Computed values

Q: What does optB88-vdW give for hexagonal TaMn<sub>2</sub> (P6<sub>3</sub>/mmc)?
A: The ΔH<sub>f</sub> is -0.25 eV/atom.
In experiments on it, the formation enthalpy is -43 kJ/mol (give or take 0.026, by direct synthesis calorimetry).

Q: What does r²SCAN+D3 give for orthorhombic GdPd (Cmcm)?
A: The ΔH<sub>f</sub> is -0.84 eV/atom.
In the lab, it shows a formation enthalpy of -165 kJ/mol, or -0.856 eV per atom (by direct synthesis calorimetry).

Task: estimate the LAK result for monoclinic InCl<sub>3</sub> (indium(III) chloride) (C2/m).
Answer: ΔH<sub>f</sub> -1.53 eV/atom
In the lab, it shows a formation enthalpy of -1.393 eV/atom (298 K).

Q: What does PBE give for Ba2V4Te3O18 (C2/c) (remark: it relaxed far from the starting structure)?
A: The ΔH<sub>f</sub> is -2.10 eV/atom.

Task: estimate the optB88-vdW result for tetragonal WSi2 (I4/mmm).
Answer: ΔH<sub>f</sub> -0.18 eV/atom
As measured, it has a formation enthalpy of -22.168 kcal/mol, or -0.32043 eV/atom (298 K).

Q: What does vdW-DF-cx give for hexagonal yttrium orthoaluminate?
A: The ΔH<sub>f</sub> is -3.39 eV/atom.
As measured, YAlO3 (perovskite, Pnma) has a formation enthalpy of -1813.4 kJ/mol (298 K).

Q: What does LAK give for C15 LuFe<sub>2</sub> (Fd-3m)?
A: The spin moment of lutetium is 0.57 μB and the spin moment of iron is 2.87 μB.
Measurements on it find an ordered moment of 1.7 μB (for Fe, by neutron diffraction).

Task: estimate the LAK result for monoclinic BeAl<sub>6</sub>O<sub>10</sub> (beryllium hexaaluminate) (P2<sub>1</sub>/c).
Answer: calculated VBM–CBM gap 6.60 eV

Task: estimate the evGW0 result for ferroelectric tin thiohypodiphosphate (structure from r2SCAN relaxation).
Answer: calculated direct band gap 3.48 eV

Task: estimate the MS2 result for cubic perovskite potassium cobalt fluoride (remark: the highest polar mode's).
Answer: zone-center TO phonon frequency 430 cm^-1

Q: What does vdW-DF2 give for hexagonal LuCo<sub>3</sub>B<sub>2</sub> (P6/mmm)?
A: The longitudinal elastic wave velocity is 6.02 km/s, the shear wave velocity is 3.44 km/s and the T<sub>Debye</sub> is 507 K.
When LuCo3B2 (P6/mmm) is measured, the Debye temperature is 476 K (calorimetric, specific heat).

Q: What does revPBE+D3 give for tetragonal Ti<sub>2</sub>Ag (I4/mmm)?
A: The a is 2.854 angstrom and the c-axis length is 11.857 angstrom.
In experiments on it, a = 2.96, c = 11.85 Å (MoSi2 type (C11b), converted to the accepted unit cell).